With r2SCAN meta-GGA, we obtain for VCrFe5 [I4mm] (remark: doubtful) a density of states within about 0.4 eV of the Fermi level of 0.553 states/eV per atom, a spin polarisation near the Fermi level of -18.03 % and a largest spin moment on one atom of 2.799 μB.

Calculations on the (11$\bar{2}$0) surface plane of strontium palladium phosphide (SrPdP) [P$\bar{6}$m2] (t$_{film}$ = 10.2 Å) with HSE06 hybrid DFT yield a computed band gap of 0.00 eV.

With PET-OMat-S (machine-learned potential), we obtain for a neutral Al interstitial in In6AlSb7 [Imm2] (28-atom cell, from the pure elements) a formation energy of 1.47 eV.

Calculations on a neutral missing Si atom (5-fold site) in cerium osmium silicide (CeOsSi$_3$) [I4mm] (supercell size: 25 atoms, reference: pure elements) with HSE06 hybrid DFT (remark: doubtful: it includes the strain energy of another functional's geometry) yield a formation energy of 2.60 eV.

Calculations on neutral antisite La on the Sr sublattice in LaSrPSe [R3m] (supercell size: 28 atoms, reference: pure elements) with MS0 (remark: doubtful: it includes the strain energy of another functional's geometry) yield a formation energy of -0.26 eV.

With HSE06 hybrid DFT, we obtain for Si substituting for Al in Mg-Au-Zn-Al compound MgAu$_4$Zn$_2$Al [R$\bar{3}$m] (on 1 of 4 sublattice sites) a density of states within about 0.4 eV of the Fermi level of 0.219 states/eV per atom.

Calculations on Pt2Ni5 [C2/m] with DFT (PBEsol) yield a formation energy of -0.05 eV per atom.

Calculations on RbCdIrCl6 [P312] with TASK (remark: doubtful) yield a hole mass (harmonic mean over directions) of 3.511 m_e.

With HSE06 hybrid DFT, we obtain for yttrium scandium indium nitride (Y$_3$Sc$_4$InN$_8$) [R3m] a computed widest gap near the Fermi level of 1.226 eV and a computed gap between filled and empty levels of 1.226 eV.

With r²SCAN+SOC, we obtain for a neutral missing Ir atom (site 1 of 3) in Hf-Ir-Cu compound Hf$_4$Ir$_3$Cu [Pmm2] (supercell size: 32 atoms, reference: pure elements) (remark: doubtful: it includes the strain energy of another functional's geometry) a formation energy of 2.83 eV.

With HSE06 hybrid DFT, we obtain for neutral antisite Te on the Mn sublattice in manganese telluride (MnTe$_2$) [Cmcm] (Mn-rich environment, 24 atoms per supercell) (remark: doubtful: it includes the strain energy of another functional's geometry) a formation energy of 2.61 eV.

With vdW-DF-C09, we obtain for a sheet of Zr$_2$Se$_3$Te [C2/m] (number of layers: 1) an ionization potential of 5.19 eV.

Calculations on Bi substituting for Hg in strontium mercury oxide (SrHgO$_2$) [R$\bar{3}$m] (on 1 of 7 sublattice sites) with HSE06 hybrid DFT (remark: doubtful: it includes the strain energy of another functional's geometry) yield a substitution energy of 0.42 eV.

With HSE06 hybrid DFT, we obtain for a neutral missing Ir atom (next to 1 Fe, 7 Ir and 4 Ru) in Ru-Fe-Ir compound RuFeIr$_4$ [Pmmm] (supercell size: 36 atoms, reference: pure elements) (remark: doubtful: it includes the strain energy of another functional's geometry) a formation energy of 2.41 eV.

Calculations on Ti5VN3 [Cmmm] with r2SCAN meta-GGA yield a lattice constant a of 6.984 Å, a lattice constant b of 20.57 Å and a lattice constant c of 2.997 Å.

With PET-OMat-S (machine-learned potential), we obtain for Te substituting for Sb (next to 1 Ga and 3 In) in indium gallium aluminum antimonide (In$_2$Ga$_4$AlSb$_7$) [Imm2] (on 1 of 14 sublattice sites) a substitution energy of -0.27 eV.

Calculations on the (010) surface of Ga2AlB2P5 [Cm] (3.5 Å film) with DFT-LDA yield a computed smallest direct gap of 1.693 eV.

Calculations on S substituting for Br (site 1 of 2) in AgNa$_2$SbBr$_6$ [R3] (on 1 of 24 sublattice sites) with r²SCAN+D3(BJ) (remark: doubtful: it includes the strain energy of another functional's geometry) yield a substitution energy of 1.77 eV.

Calculations on Hg6CdSeTeS5 [Cm] with Stillinger-Weber (force field) yield a shear modulus (Hill average) of 22.92 GPa, a Young's modulus (Hill average) of 61.10 GPa, a highest zone-centre vibration of the computed cell of 348.1 cm⁻¹, an energy of mixing from CdHg6SeTe6 and CdHg6SeS6 in the Imm2 structure of 6.293 meV/atom, a Poisson's ratio (Hill average) of 0.333 and a longitudinal speed of sound in a polycrystal of 3.487 km/s.

With RS-DDH, we obtain for neutral N at an interstitial site in indium gallium zinc oxide (InGaZnO$_4$) [R3m] (28-atom simulation cell) a computed widest gap near the Fermi level of 2.027 eV, a computed gap between filled and empty levels of 2.027 eV, a net spin moment of the cell of 1 μB and a largest spin moment on one atom of 0.540 μB. Experimentally, undoped InGaZnO4 (R-3m) has a band gap of 3.27 eV (powder, optical gap).

Calculations on the (100) surface of SrScSb [P4/nmm] (11.3 Å film) with r2SCAN meta-GGA yield a density of states within about 0.2 eV of the Fermi level of 0.917 states/eV per atom.

Calculations on tin sulfide (Sn$_5$S$_6$) [C2/m] with BEEF-vdW yield a formation energy of -0.47 eV per atom.

With r²SCAN+rVV10+SOC, we obtain for HfTaSe2Te2 [P2/m] a density of states within about 0.2 eV of the Fermi level of 0.433 states/eV per atom.

Calculations on the (1 0 0) surface plane of RbHS [Cmcm] (t$_{film}$ = 7.3 Å) with DFT (PBEsol) yield an electron affinity of 1.38 eV.

Calculations on a neutral Zn-on-As antisite (7-fold site) in SrCaZn2As3 [P-1] (28-atom cell, from the pure elements) with HSE06 hybrid DFT (remark: doubtful: it includes the strain energy of another functional's geometry) yield a formation energy of 2.98 eV.

Calculations on Mg3RhPt2 [P-3m1] with optPBE-vdW (remark: doubtful: it includes the strain energy of another functional's geometry) yield a formation energy of -0.80 eV per atom.

With r2SCAN meta-GGA, we obtain for SnZn2Sb2 [I4cm] a bulk modulus of 50 GPa.

Calculations on Ga substituting for Zn (site 1 of 2) in cadmium zinc selenide (Cd$_2$Zn$_3$Se$_5$) [I$\bar{4}$m2] (on 1 of 9 sublattice sites) with r2SCAN meta-GGA yield a lattice constant a of 4.140 Å, a lattice constant c of 29.65 Å, a mean distance from the doped site to its 4 nearest neighbours of 2.561 Å and a change in volume per atom of 1.502 %.

Calculations on titanium niobium carbide (Ti$_5$NbC$_2$) [Pm] with MS0 (remark: doubtful: it includes the strain energy of another functional's geometry) yield a formation energy of -0.41 eV per atom.

With HSE06 hybrid DFT, we obtain for the (001) surface of Pd8CuGe2 [Immm] (17.2 Å film) a density of states within about 0.2 eV of the Fermi level of 0.287 states/eV per atom.

With BLYP, we obtain for neutral H at an interstitial site in Fe-Al compound Fe$_8$Al [I4/mmm] (Al-rich environment, 27 atoms per supercell) (remark: doubtful: it includes the strain energy of another functional's geometry) a formation energy of 0.30 eV.

With r2SCAN meta-GGA, we obtain for a neutral S-on-B antisite in CuBSSe [I212121] (32-atom cell, from the pure elements) a formation energy of 3.41 eV.